EAM (force field) gives L21-AlNi2Ti a volume of 14 Å³/atom. GGA-PBEsol predicts that bcc Mo has a volume of 15 Å³/atom. Experiment gives it a volume of 15.58 Å³/atom (diffraction).